{"compound": "Nb-doped WS₂ (10^18.5 cm⁻³) grown at 1100 °C with an anion share of 0.7", "method": "r2SCAN", "log10 hole carrier concentration (cm-3)": 17.94, "acceptor ionization energy E_A [eV]": 0.110, "supersaturation Δμ [eV]": -1.26}
{"compound": "pyrite-type PtP2", "space_group": "Pa-3", "method": "HSE06+D3", "computed minimum direct energy gap [eV]": 2.31, "crystal density [g/cm3]": 9.55, "energy above the convex hull of competing phases [meV atom⁻¹]": -404, "expt.": "density = 9.01 g/cm³"}
{"compound": "defect chalcopyrite ZnGa2Se4", "space_group": "I-4", "system": "(100) surface", "method": "HSE06, with the vacuum from r2SCAN+rVV10", "ionization energy of the lowest-energy surface (HSE06) [eV]": 6.91, "HSE06 electron affinity [eV]": 4.26}
{"compound": "LiLuO₂", "space_group": "I4₁/amd", "method": "rev-vdW-DF2", "crystal density [g/cm3]": 7.47, "energy above the convex hull of competing phases [meV atom⁻¹]": 7}
{"compound": "GaAs–AlAs alloy (25% AlAs) doped with Be to 10^18.35 cm⁻³, grown at 400 °C, anion share 1 and a hydrogen partial pressure of 10^−1 bar, with a post-growth anneal at 400 °C", "method": "HSE (33% exact exchange) defect energies in mass action", "remark": "in holes, at the solubility limit", "log10 of the doping limit per cubic centimeter": 16.82}
{"compound": "Li₂IrGa", "space_group": "F4̄3m", "method": "PBE", "average volume per atom [Å³ per atom]": 13.4, "expt.": "Li2IrGa (Fm-3m): volume = 13.77 Å³/atom (diffraction)"}
{"compound": "SmScMg₂", "space_group": "Fm3̄m", "system": "ion: H, by: interstitial, directions: 3", "method": "r2SCAN (on a learned potential's structures, which DFT didn't relax again where its forces were small, with any size correction from that potential's own relaxations)", "3D percolation barrier for interstitial H migration [eV]": 0.18}
{"compound": "Cu₆ZnSn", "space_group": "P6̄m2", "method": "PBEsol", "magnetization M [μ_B/atom]": 0.00}
{"compound": "Lu₂OsIr", "space_group": "Fm3̄m", "method": "r2SCAN", "crystal density [g/cm3]": 16.54, "energy above the convex hull of competing phases [meV atom⁻¹]": 109, "atomisation energy per atom [eV atom⁻¹]": 6.61, "total density of states (TDOS) at E_F [per eV per atom]": 0.43}
{"compound": "(111)-oriented CrB-type NiB surface", "system": "nonmagnetic calculation", "method": "r2SCAN", "surface energy per unit area [J m-2]": 1.69}
{"compound": "Gd2CI", "space_group": "R-3m", "method": "r2SCAN, with faces that a learned potential relaxed and DFT didn't", "nanoparticle formation energy ΔE_f at a size of 5 nm, using slab models relaxed only with a machine-learned interatomic potential [eV atom⁻¹]": -0.725}
{"compound": "RbLiO", "space_group": "Pnma", "method": "DD-r2SCANH with spin-orbit coupling", "computed VBM–CBM gap [eV]": 5.58}
{"compound": "RbCaBi₂O₆", "space_group": "Pmc2₁", "method": "r2SCAN", "average volume per atom [Å³ per atom]": 14.9}
{"compound": "Si: silicon with 2 C and 1 H added, and 2 Si removed, in charge state +1, structure f7a988", "method": "PBEsol", "energy relative to the starting structure [eV]": -2.36}
{"compound": "SrHfS₃", "space_group": "Pm3̄m", "method": "HSE06", "computed VBM–CBM gap [eV]": 1.42}
{"compound": "TaReO₆", "space_group": "C2/m", "method": "r2SCAN+rVV10", "average volume per atom [Å³ per atom]": 13.0}
{"compound": "Ba2RhTaO6", "space_group": "Fm-3m", "method": "r2SCAN", "crystal density [g/cm3]": 8.18, "energy above the convex hull of competing phases [meV atom⁻¹]": 17, "atomisation energy per atom [eV atom⁻¹]": 6.19}
{"compound": "CaY₂Pd", "space_group": "Pnma", "method": "r2SCAN", "largest site-resolved magnetic moment [μB]": 0.06, "volume magnetization μ_0M [T]": 0.05, "absolute value of the spin polarization at E_F [%]": 20, "energy change from FM to the most stable non-FM ordering [meV per magnetic atom]": 18}
{"compound": "Rh₆InGe₄", "space_group": "P6̄m2", "method": "PBE", "average volume per atom [Å³ per atom]": 15.6}
{"compound": "Heusler Co₂FeGe", "space_group": "Fm3̄m", "method": "r2SCAN", "largest site-resolved magnetic moment [μB]": 3.12, "volume magnetization μ_0M [T]": 1.51, "absolute value of the spin polarization at E_F [%]": 100, "energy change from FM to the most stable non-FM ordering [meV per magnetic atom]": 179, "expt.": "saturation moment per atom = 1.435 μB (full-Heusler)"}
{"compound": "PbThI6", "space_group": "P21/m", "method": "r2SCAN+rVV10", "crystal density [g/cm3]": 6.46, "energy above the convex hull of competing phases [meV atom⁻¹]": -9, "atomisation energy per atom [eV atom⁻¹]": 3.43}
{"compound": "orthorhombic Ba2SiO4", "space_group": "Pnma", "method": "r2SCAN, with faces that a learned potential relaxed and DFT didn't", "nanoparticle formation energy ΔE_f at a size of 5 nm, using slab models relaxed only with a machine-learned interatomic potential [eV atom⁻¹]": -3.148}
{"compound": "Fe2SbTe3", "space_group": "Pm", "method": "r2SCAN", "average volume per atom [Å³ per atom]": 21.4}
{"compound": "(0001)-oriented KZr₃Se₄ surface", "space_group": "P6̄m2", "system": "alternative termination", "method": "r2SCAN", "surface energy per unit area [J m-2]": 0.85}